Calculated properties

The (110) face of BaPdS2 (Cmcm) (17.0 Å thick layer) was studied in HSEsol, where its ionization energy equals 4.25 eV.
Within DFT-HSE06, the Va_Te (q = 0) defect (site 1 of 4) in Cd7MgTe8 (Fmm2) (supercell size: 32 atoms) is found to have a mean outward shift of the defect site's first shell of neighbours of -0.151 Å and a largest shift of a host atom of 0.907 Å.
The Va_Ti (q = 0) defect (12-fold site) in B2Ti3 (P4/mbm) (supercell size: 30 atoms, chemical potential limit: B-rich) was studied in DFT-PBEsol, where its formation energy equals 0.96 eV.
BiHInRb (P3m1) was studied in DFT-HSE06, where its computed band gap equals 0.43 eV.
The (110) face of Al4ScY3 (P4/mmm) (12.4 Å thick layer) was studied in DFT-r2SCAN, where its computed band gap equals 0.00 eV.
The (11-20) face of FrLuS2 (P6_3/mmc) (6.0 Å thick layer) was studied in DFT-r2SCAN, where its electron affinity equals 1.69 eV.
Te2V (P-3m1) was studied in rVV10, where its density of states within about 0.4 eV of the Fermi level equals 0.877 states/eV per atom, its spin polarisation near the Fermi level equals 62.04 % and its largest spin moment on one atom equals 1.353 μB.
Within PET-OMAD-S (machine-learned potential), the Cd_Au defect in Au2Ga2Zn (P6_3/mmc) (sublattice concentration 1/12) is found to have a substitution energy of 0.84 eV.
Within DFT-PBEsol, the (11-20) face of NaS2Tb (R-3m) (4.0 Å thick layer) is found to have an ionization energy of 4.11 eV.
Within DFT-HSE06, the (100) face of AlPd2Y2 (P4/mbm) (11.1 Å thick layer) is found to have a density of states within about 0.2 eV of the Fermi level of 0.471 states/eV per atom.
The Va_Mg (q = 0) defect in GeMgP2 (P-4m2) (pure-element reservoirs, 32-atom supercell) was studied in DFT-r2SCAN, where its formation energy equals 3.48 eV.
Within DFT-HSE06, the (101) face of Bi2SiTi4 (I4/mcm) (8.9 Å thick layer) (remark: doubtful: it includes the strain energy of another functional's geometry) is found to have a surface energy of 1.45 J/m2.
SnGe6S3Te4 (Cm) was studied in ωB97X, where its computed widest gap near the Fermi level equals 4.347 eV and its computed gap between filled and empty levels equals 4.347 eV.
Within DFT-r2SCAN, a neutral Ge-on-Ta antisite (14-fold site) in Hf2Ta3Ge4 (P21/c) (36-atom cell) is found to have a density of states within about 0.4 eV of the Fermi level of 0.348 states/eV per atom.
Within PET-OMat-S (machine-learned potential), the Ni_Si (q = 0) defect in BeNi2Si (P4/mmm) (pure-element reservoirs, 32-atom supercell) is found to have a formation energy of 0.00 eV.
Within rVV10, GeSb3Se6 (P1) is found to have a density of states within about 0.4 eV of the Fermi level of 0.442 states/eV per atom.
Within DFT-PBEsol, KNbO3 (R-3) is found to have a formation energy of -2.62 eV/atom. Experiment gives KNbO3 (orthorhombic perovskite, Amm2) a formation enthalpy of -1336 kJ/mol (powder, 298 K, oxide melt solution calorimetry with thermochemical cycle).
Within DFT-PBEsol, the (110) face of Ni4Pd4Rh (I4/mmm) (22.4 Å thick layer) is found to have a surface energy of 1.93 J/m2.
CaNbO8Ta2 (Cm) was studied in DFT-r2SCAN, where its formation energy equals -3.06 eV/atom.
Within DFT-PBEsol, AsGeV6 (Pm-3) is found to have a volume of 13.0 Å³/atom.
Within DFT-r2SCAN, the Va_Ni (q = 0) defect (next to 12 Ni) in CoNi7 (Fm-3m) (supercell size: 32 atoms, chemical potential limit: Ni-rich) (remark: doubtful: it includes the strain energy of another functional's geometry) is found to have a formation energy of 1.46 eV.
The Pb_Cu defect in CrCu2GaO4 (C2/m) (sublattice concentration 1/8) was studied in EV93 (remark: doubtful), where its computed widest gap near the Fermi level equals 0.284 eV. In experiments on CuGa0.5Cr0.5O2 (alloy, rhombohedral delafossite, R-3m), the band gap is 2.79 eV (film, 300 K, UV-Vis transmittance).
As2CdGeRb (P-1) was studied in AM05, where its computed widest gap near the Fermi level equals 0.739 eV and its computed gap between filled and empty levels equals 0.739 eV.
K2MgSSe3Zr (Pm) was studied in DFT-r2SCAN, where its bulk modulus equals 44 GPa.
Within MN15-L, the Va_Al (q = 0) defect (site 1 of 2) in AlH3 (Cmcm) (supercell size: 72 atoms) is found to have a computed widest gap near the Fermi level of 3.764 eV and a computed gap between filled and empty levels of 0.000 eV. Experimentally, undoped AlH3 (R-3c) has an optical gap of 3.72 eV (powder, UV-vis diffuse reflectance absorption edge).
Within DFT-r2SCAN, the (010) face of GePdY2 (Amm2) (11.6 Å thick layer) is found to have a computed band gap of 0.00 eV.
The (001) surface of Ti3MoC3 (Cmcm) (6.4 Å film) was studied in DFT-r2SCAN, where its surface energy equals 1.88 J/m2.
Within DFT-HSE06, the (11-20) face of HfNZr (P3m1) (14.5 Å thick layer) is found to have a work function of 3.03 eV.
Hf2Sb (I4/mmm) was studied in r2SCAN+rVV10 (remark: doubtful: it includes the strain energy of another functional's geometry), where its formation energy equals -0.46 eV/atom.
The Va_Sb (q = 0) defect (site 2 of 2) in Ca8PSb5 (I-4) (supercell size: 28 atoms) was studied in DFT-r2SCAN, where its mean outward shift of the defect site's first shell of neighbours equals 0.197 Å and its largest shift of a host atom equals 0.300 Å.
The Zr_Cu defect in delafossite AlCuO2 (R-3m) (sublattice concentration 1/16) was studied in DFT-r2SCAN, where its lattice constant a equals 2.849 Å, its lattice constant c equals 17.14 Å, its mean distance from the doped site to its 2 nearest neighbours equals 2.048 Å and its change in volume per atom equals 1.398 %.
Within DFT-HSE06, layered perovskite O4RuSr2 (I4/mmm) (remark: doubtful: it includes the strain energy of another functional's geometry) is found to have a formation energy of -2.07 eV/atom.